Q: What does G0W0 with spin-orbit coupling give for Zn3SiAs2S2 (space group #115)?
A: The calculated electronic band gap is 1.77 eV.

Q: What does HSE06 hybrid DFT give for CaGdLuO4 (space group #74)?
A: The calculated electronic band gap is 5.31 eV.

Q: What does r2SCAN meta-GGA give for IrSiTe (space group #61)?
A: The calculated electronic band gap is 0.60 eV.

Task: estimate the r2SCAN meta-GGA result for HfTi2Au6 (space group #71).
Answer: calculated electronic band gap 0.00 eV

Q: What does r2SCAN+rVV10 give for RbSiF5 (space group #5)?
A: The calculated electronic band gap is 6.51 eV.

Q: What does HSE06 hybrid DFT give for K2Pb2O3 (space group #199)?
A: The calculated electronic band gap is 2.33 eV.

Q: What does GW (G0W0@r2SCAN) give for ordered Sr0.75Ca0.25O2 (space group #140) (start: r²SCAN)?
A: The calculated electronic band gap is 6.14 eV.

Q: What does HSE06+D3 give for W4(N2)(N3Br)(N3)22 (space group #1)?
A: The calculated electronic band gap is 2.57 eV.

Task: estimate the r2SCAN+rVV10 result for Mo3SbSe5 (space group #8).
Answer: calculated electronic band gap 0.07 eV

Q: What does HSE06 hybrid DFT give for Sr7Mg5Si8O28 (space group #1)?
A: The calculated electronic band gap is 6.07 eV.

Task: estimate the HSE06 hybrid DFT result for LiTmZrSe4 (space group #91) (remark: 4f levels left out).
Answer: calculated electronic band gap 1.78 eV

Task: estimate the GW (G0W0@r2SCAN) result for BP (space group #186) (start: r²SCAN).
Answer: calculated electronic band gap 2.23 eV
Experimentally, BP (F-43m) has a band gap of 2.0 eV (300 K).

Q: What does HSE06 hybrid DFT give for Re3MnGa2Al2Si4 (space group #99)?
A: The calculated electronic band gap is 0.99 eV.

Task: estimate the HSE06 hybrid DFT result for pyrochlore Ca2Sb2O7.
Answer: calculated electronic band gap 1.53 eV
As measured, Ca2Sb2O7 (Imma) has a band gap of 4.02 eV.

Task: estimate the HSE06 hybrid DFT result for Na2Si4O9 (space group #113).
Answer: calculated electronic band gap 6.31 eV

Q: What does HSE06 hybrid DFT give for Rb4MgBr6 (space group #167)?
A: The calculated electronic band gap is 5.28 eV.